Ge3Sb4Se9S3 [R3c, rhombohedral] by r2SCAN => ρ_calc 4.91 g/cm³, decomposition energy (negative if stable) 58 meV per atom, cohesive energy E_c 3.08 eV per atom
Co2Si [Pnma], (210) surface by r2SCAN => E_surf 2.13 J m⁻²
sodium lead rhenium oxide NaPb2ReO6 [Pa-3, cubic] by r2SCAN => magnetic moment 0.00 Bohr magnetons per atom
rhenium bromide ReBr3 [R-3m, rhombohedral] by Meep, on r2SCAN with the gap of HSE06 => polarization extinction ratio (PER) of the wire grid at 193 nm 24.0 dB, WGP transmittance at 193 nm 30 %
cadmium zinc oxide Cd4ZnO5 [R3m, rhombohedral] by HSE06 => calculated VBM–CBM gap 1.10 eV; vs experiment: Cd0.8Zn0.2O (alloy, Fm-3m): optical gap 2.52 eV (film, Optical gap)
Li2Ca(O2)2 [C2/m, monoclinic] by r2SCAN+rVV10 => magnetic moment 0.00 Bohr magnetons per atom
BeGeN2 [I-42d, tetragonal], temperature: 300 by r2SCAN => r2SCAN-BTE phonon thermal conductivity at room temperature, maximised over all directions 88.37 W/mK, mean κ_lat at room temperature with no phonon–isotope scattering (r2SCAN phonon BTE) 95.45 W/mK, 4ph scattering rate Γ_4ph normalised by the total rate for heat-carrying modes at room temperature (BTE with r2SCAN force constants) 1.2 %, MFP below which phonons contribute 50% of κ_lat at room temperature (r²SCAN, BTE) 257.9 nm, κ_ph,a (300 K, r2SCAN BTE) 74.28 W/mK, κ_ph(300 K) parallel to b from the Peierls–Boltzmann equation at the r²SCAN level 74.28 W/mK
niobium vanadium oxide NbV2O3 [P4/mmm, tetragonal] by r2SCAN => shear modulus G 134 GPa, elastic modulus (E) 336 GPa
vanadium oxide V2O5 [P4/nmm, tetragonal] by r2SCAN => ρ_calc 3.37 g/cm³, decomposition energy (negative if stable) 32 meV per atom, cohesive energy E_c 5.81 eV per atom; vs experiment: V2O5 (Pmmn): cohesive energy 5.6292 eV per atom (0 K); V2O5 (orthorhombic, Pmmn): density 3.36 g/cm³
scandium oxide Sc2O [Pn-3m, cubic] by r2SCAN => volume 18.5 Å³/atom
HgInPSe [R3m, rhombohedral] by r2SCAN+rVV10 => formation energy -0.31 eV per atom
titanium aluminum nitride Ti2Al2N [P-3m1, trigonal] by r2SCAN+D4 => calculated VBM–CBM gap 0.00 eV